{"formula": "Co2Mn3CrGe2", "sg": "P-4m2", "xc": "r2SCAN meta-GGA", "maximum atomic magnetic moment μ_max [Bohr magnetons]": 3.34, "saturation magnetization [T]": 0.59, "abs((N_↑ − N_↓)/(N_↑ + N_↓)) at E_F [%]": 56, "energy by which FM order is favored over the best competing order [meV per magnetic atom]": -186}
{"formula": "HgIr", "sg": "P4/mmm", "xc": "r2SCAN meta-GGA", "maximum atomic magnetic moment μ_max [Bohr magnetons]": 0.33, "saturation magnetization [T]": 0.12, "abs((N_↑ − N_↓)/(N_↑ + N_↓)) at E_F [%]": 40, "energy by which FM order is favored over the best competing order [meV per magnetic atom]": 1}
{"formula": "Ga4Fe2Li", "sg": "I4/mmm", "xc": "DFT (PBE)", "maximum atomic magnetic moment μ_max [Bohr magnetons]": 1.91, "saturation magnetization [T]": 0.00, "abs((N_↑ − N_↓)/(N_↑ + N_↓)) at E_F [%]": 0.0, "energy by which FM order is favored over the best competing order [meV per magnetic atom]": -6}
{"formula": "YGd15O20Se4", "sg": "P3m1", "xc": "r2SCAN meta-GGA", "remark": "the magnetic order is undecided", "maximum atomic magnetic moment μ_max [Bohr magnetons]": 6.85, "saturation magnetization [T]": 0.13, "energy by which FM order is favored over the best competing order [meV per magnetic atom]": -4}
{"formula": "NaFe11O16", "sg": "Cm", "xc": "r²SCAN+U", "maximum atomic magnetic moment μ_max [Bohr magnetons]": 3.93, "saturation magnetization [T]": 0.49, "energy by which FM order is favored over the best competing order [meV per magnetic atom]": -147}
{"formula": "OsScPbSrO6", "sg": "Cm", "xc": "r2SCAN meta-GGA", "maximum atomic magnetic moment μ_max [Bohr magnetons]": 1.30, "saturation magnetization [T]": 0.00, "energy by which FM order is favored over the best competing order [meV per magnetic atom]": -77}
{"formula": "Co3FeSe4S4", "sg": "R3", "xc": "r2SCAN meta-GGA", "maximum atomic magnetic moment μ_max [Bohr magnetons]": 1.10, "saturation magnetization [T]": 0.19, "abs((N_↑ − N_↓)/(N_↑ + N_↓)) at E_F [%]": 100, "energy by which FM order is favored over the best competing order [meV per magnetic atom]": 78}
{"formula": "NiLiF4", "sg": "P2_1/c", "xc": "r2SCAN meta-GGA", "remark": "the magnetic order is undecided", "maximum atomic magnetic moment μ_max [Bohr magnetons]": 0.89, "saturation magnetization [T]": 0.19, "energy by which FM order is favored over the best competing order [meV per magnetic atom]": 0.0}
{"formula": "Cs2TlNiO4", "sg": "C2/m", "xc": "r²SCAN+U", "maximum atomic magnetic moment μ_max [Bohr magnetons]": 1.84, "saturation magnetization [T]": 0.00, "energy by which FM order is favored over the best competing order [meV per magnetic atom]": -28}
{"formula": "thiospinel Ti2CuS4", "xc": "r²SCAN+rVV10", "maximum atomic magnetic moment μ_max [Bohr magnetons]": 0.30, "saturation magnetization [T]": 0.07, "abs((N_↑ − N_↓)/(N_↑ + N_↓)) at E_F [%]": 53, "energy by which FM order is favored over the best competing order [meV per magnetic atom]": 5}
{"formula": "MnMg4O5", "sg": "C2/m", "xc": "r²SCAN+U", "maximum atomic magnetic moment μ_max [Bohr magnetons]": 4.21, "saturation magnetization [T]": 0.00, "energy by which FM order is favored over the best competing order [meV per magnetic atom]": -25}
{"formula": "TcCr2Li4O7", "sg": "P1", "xc": "r²SCAN+rVV10", "remark": "the magnetic order is undecided", "maximum atomic magnetic moment μ_max [Bohr magnetons]": 2.33, "saturation magnetization [T]": 0.29, "energy by which FM order is favored over the best competing order [meV per magnetic atom]": -119}
{"formula": "Ni5Mn5H", "sg": "C2/m", "xc": "r2SCAN meta-GGA", "maximum atomic magnetic moment μ_max [Bohr magnetons]": 3.74, "saturation magnetization [T]": 2.16, "abs((N_↑ − N_↓)/(N_↑ + N_↓)) at E_F [%]": 31, "energy by which FM order is favored over the best competing order [meV per magnetic atom]": 46}
{"formula": "NaGd4As3S2", "sg": "R-3m", "xc": "r²SCAN+rVV10", "remark": "the magnetic order is undecided", "maximum atomic magnetic moment μ_max [Bohr magnetons]": 7.02, "saturation magnetization [T]": 1.33, "abs((N_↑ − N_↓)/(N_↑ + N_↓)) at E_F [%]": 100, "energy by which FM order is favored over the best competing order [meV per magnetic atom]": 0.0}
{"formula": "V7B6S6", "sg": "R-3", "xc": "DFT (PBE)", "maximum atomic magnetic moment μ_max [Bohr magnetons]": 1.57, "saturation magnetization [T]": 0.10, "abs((N_↑ − N_↓)/(N_↑ + N_↓)) at E_F [%]": 31, "energy by which FM order is favored over the best competing order [meV per magnetic atom]": 9}
{"formula": "Cr2LiF6", "sg": "P4_2/mnm", "xc": "r2SCAN meta-GGA", "maximum atomic magnetic moment μ_max [Bohr magnetons]": 2.94, "saturation magnetization [T]": 0.80, "energy by which FM order is favored over the best competing order [meV per magnetic atom]": 1}
{"formula": "PbPdGd", "sg": "P-62m", "xc": "DFT (PBE)", "maximum atomic magnetic moment μ_max [Bohr magnetons]": 6.96, "saturation magnetization [T]": 0.00, "abs((N_↑ − N_↓)/(N_↑ + N_↓)) at E_F [%]": 0.0, "energy by which FM order is favored over the best competing order [meV per magnetic atom]": -2}
{"formula": "Lu2FeGa8", "sg": "P4/mmm", "xc": "r2SCAN meta-GGA", "maximum atomic magnetic moment μ_max [Bohr magnetons]": 1.95, "saturation magnetization [T]": 0.00, "abs((N_↑ − N_↓)/(N_↑ + N_↓)) at E_F [%]": 0.0, "energy by which FM order is favored over the best competing order [meV per magnetic atom]": -171}
{"formula": "Ti2CaNa2O5", "sg": "C2/m", "xc": "r2SCAN meta-GGA", "maximum atomic magnetic moment μ_max [Bohr magnetons]": 0.77, "saturation magnetization [T]": 0.00, "energy by which FM order is favored over the best competing order [meV per magnetic atom]": -3}
{"formula": "Sr2GeTcO6", "sg": "P4/mmm", "xc": "r2SCAN meta-GGA", "maximum atomic magnetic moment μ_max [Bohr magnetons]": 1.41, "saturation magnetization [T]": 0.00, "abs((N_↑ − N_↓)/(N_↑ + N_↓)) at E_F [%]": 0.0, "energy by which FM order is favored over the best competing order [meV per magnetic atom]": -526}
{"formula": "LuNi2B2", "sg": "I4/mmm", "xc": "r2SCAN meta-GGA", "maximum atomic magnetic moment μ_max [Bohr magnetons]": 0.14, "saturation magnetization [T]": 0.07, "abs((N_↑ − N_↓)/(N_↑ + N_↓)) at E_F [%]": 19, "energy by which FM order is favored over the best competing order [meV per magnetic atom]": 1}
{"formula": "NiCo", "sg": "P-6m2", "experiment": "NiCo (Fm-3m): ordered moment 1.8 μB (for Co, neutron diffraction), saturation moment per atom 1.2 μB (extrapolated to 0 K and infinite field, magnetic induction)", "xc": "r2SCAN meta-GGA", "maximum atomic magnetic moment μ_max [Bohr magnetons]": 1.98, "saturation magnetization [T]": 1.41, "abs((N_↑ − N_↓)/(N_↑ + N_↓)) at E_F [%]": 71, "energy by which FM order is favored over the best competing order [meV per magnetic atom]": 110}
{"formula": "MnCuF4", "sg": "P2_1", "xc": "r²SCAN+U", "maximum atomic magnetic moment μ_max [Bohr magnetons]": 4.24, "saturation magnetization [T]": 0.69, "energy by which FM order is favored over the best competing order [meV per magnetic atom]": -41}
{"formula": "Ti2U", "sg": "R3m", "xc": "r²SCAN+D4", "maximum atomic magnetic moment μ_max [Bohr magnetons]": 1.22, "saturation magnetization [T]": 0.00, "abs((N_↑ − N_↓)/(N_↑ + N_↓)) at E_F [%]": 0.0, "energy by which FM order is favored over the best competing order [meV per magnetic atom]": -5}
{"formula": "Sc3CoNi2Sb3", "sg": "I-4m2", "xc": "r2SCAN meta-GGA", "maximum atomic magnetic moment μ_max [Bohr magnetons]": 1.13, "saturation magnetization [T]": 0.04, "abs((N_↑ − N_↓)/(N_↑ + N_↓)) at E_F [%]": 28}
{"formula": "NbCoLiO4", "sg": "P2_12_12_1", "xc": "r²SCAN+U", "remark": "the magnetic order is undecided", "maximum atomic magnetic moment μ_max [Bohr magnetons]": 2.58, "saturation magnetization [T]": 0.00, "energy by which FM order is favored over the best competing order [meV per magnetic atom]": -8}
{"formula": "CrCoN2", "sg": "Pna2_1", "xc": "r2SCAN meta-GGA", "maximum atomic magnetic moment μ_max [Bohr magnetons]": 2.18, "saturation magnetization [T]": 0.27, "abs((N_↑ − N_↓)/(N_↑ + N_↓)) at E_F [%]": 100, "energy by which FM order is favored over the best competing order [meV per magnetic atom]": -173}
{"formula": "GdRh3C", "sg": "Pm-3m", "experiment": "saturation moment per atom 1.368 μB (cubic perovskite, ceramic, 2 K, isothermal magnetisation)", "xc": "r2SCAN meta-GGA", "maximum atomic magnetic moment μ_max [Bohr magnetons]": 7.02, "saturation magnetization [T]": 0.00, "abs((N_↑ − N_↓)/(N_↑ + N_↓)) at E_F [%]": 0.0, "energy by which FM order is favored over the best competing order [meV per magnetic atom]": -3}
{"formula": "CrCs4SiP4", "sg": "P2/m", "xc": "r²SCAN+rVV10", "maximum atomic magnetic moment μ_max [Bohr magnetons]": 1.91, "saturation magnetization [T]": 0.00, "energy by which FM order is favored over the best competing order [meV per magnetic atom]": -22}
{"formula": "Pd2Mg3Y12", "sg": "I4/mmm", "xc": "r2SCAN meta-GGA", "maximum atomic magnetic moment μ_max [Bohr magnetons]": 0.10, "saturation magnetization [T]": 0.05, "abs((N_↑ − N_↓)/(N_↑ + N_↓)) at E_F [%]": 16, "energy by which FM order is favored over the best competing order [meV per magnetic atom]": 12.9}
{"formula": "RhSc2UC4", "sg": "Immm", "xc": "r2SCAN meta-GGA", "maximum atomic magnetic moment μ_max [Bohr magnetons]": 1.28, "saturation magnetization [T]": 0.00, "abs((N_↑ − N_↓)/(N_↑ + N_↓)) at E_F [%]": 0.0, "energy by which FM order is favored over the best competing order [meV per magnetic atom]": -2}
{"formula": "GdCs3Se3", "sg": "P6_3/m", "xc": "r²SCAN+rVV10", "maximum atomic magnetic moment μ_max [Bohr magnetons]": 6.98, "saturation magnetization [T]": 0.23, "energy by which FM order is favored over the best competing order [meV per magnetic atom]": 0.0}